First-principles data

According to MACE-MPA-0 (machine-learned potential), Ba2SrTi3O9 in P3m1, no. 156 has a frequency of the lowest Γ-point optical mode (negative values denote imaginary frequencies) of 92.73 cm-1.
According to r2SCAN+D3(BJ), Hg2At3Br in Cm, no. 8 has a highest Γ-point phonon frequency of the simulation cell of 208.7 cm-1 and a mixing energy relative to HgAt2 and HgBr2 in the Cmc21 structure of 4.161 meV atom⁻¹.
At the DFT-LDA level, NaTaOCl4 in C2, no. 5 shows a volume per atom of 20.9 Å3/atom.
At the HSE06 hybrid DFT level, W5Nb3 in P-4m2, no. 115 (using the W5Mo3 cell parameters) (remark: doubtful) shows a DOS near EF (about ±0.2 eV) of 0.680 states/eV per atom.
According to AM05, Ag2SnSTeSe in Cc, no. 9 has a volume per atom of 28.3 Å3/atom.
According to GGA-PBEsol, ZnAl2SiP4 in I-42m, no. 121 (remark: without LO-TO splitting) has a maximum zone-center phonon frequency (no LO-TO splitting) of 472 cm-1.
At the MACE-MPA-0 (machine-learned potential) level, chalcopyrite LiInSe2 in I-42d shows a volume per atom of 26.9 Å3/atom.
According to HSE06 hybrid DFT, NaRuF6 in R-3, no. 148 (remark: doubtful: it relaxed to a cell whose proportions differ from the given one's by over 8%) has a frequency of the lowest Γ-point optical mode (negative values denote imaginary frequencies) of 33.23 cm-1.
According to rVV10, TaHfS3Se in P3m1, no. 156 has a volume per atom of 22.0 Å3/atom.
According to GGA-PBEsol, LaAgZnGa2 in I-4m2, no. 119 has a single-crystal elastic constant C33 of 127.9 GPa, a single-crystal elastic constant C44 of 51.60 GPa, a ν_VRH of 0.283, a longitudinal wave velocity of the polycrystalline aggregate of 4.344 km/s, a polycrystalline transverse sound velocity of 2.391 km/s and a θD from elastic constants of 293.7 K.
According to DFT-LDA, MgZr3 in P63/mmc has a volume per atom of 20.9 Å3/atom.
At the GGA-PBEsol level, Cd4MgS4Se in R3m, no. 160 (+2.4% (11-20) biaxial strain) shows a volume per atom of 25.5 Å3/atom.
At the GGA-PBEsol level, PdZrF6 in R-3, no. 148 shows an enthalpy of formation of -2.62 eV atom⁻¹.
At the HSE06 hybrid DFT level, PtCu2In in P4/mmm, no. 123 shows a computed band gap Eg of 0.00 eV.
At the MS0 level, SnSiGe2 in Pmm2, no. 25 (pressure: 4.5 GPa) (remark: doubtful: the gap is so narrow that the bands may be crossed or inverted) shows a computed minimum direct band gap of 0.473 eV.
At the r2SCAN+rVV10 level, TiPt5P in P4/mmm shows an enthalpy of formation of -0.73 eV atom⁻¹.
At the GGA-PBEsol level, Cu2SiS2Te in Imm2, no. 44 shows a volume per atom of 19.6 Å3/atom.
At the GGA-PBEsol level, RhNiSi4 in R-3m shows a volume per atom of 14.0 Å3/atom.
At the BLYP level, CaSO2 in Aea2, no. 41 (remark: doubtful: it includes the strain energy of another functional's geometry) shows a mixing energy relative to CaO3 and CaS3 in the Aea2 structure of -520.2 meV atom⁻¹.
At the HSE06+D3(BJ) level, Ge3S5Se in Cm, no. 8 (remark: doubtful) shows a conduction-band effective mass of 0.32 mₑ.
At the HISS+SOC level, YZr2 in R-3m, no. 166 shows a volume per atom of 26.7 Å3/atom.
At the HSE06 hybrid DFT level, In4GaAs5 in Imm2 (-1% uniaxial strain along [100]) shows a computed minimum direct band gap of 0.479 eV. In experiments on In0.8Ga0.2As (alloy, zinc blende, F-43m), the band gap is 0.55 eV (film, 77 K, photoluminescence).
At the GGA-PBEsol level, Ta4Ni3 in P6/mmm, no. 191 shows a volume per atom of 14.3 Å3/atom.
At the HSE06 hybrid DFT level, SrNiAuCd in R3m, no. 160 (+4.5% (11-20) biaxial strain) shows a volume per atom of 25.0 Å3/atom.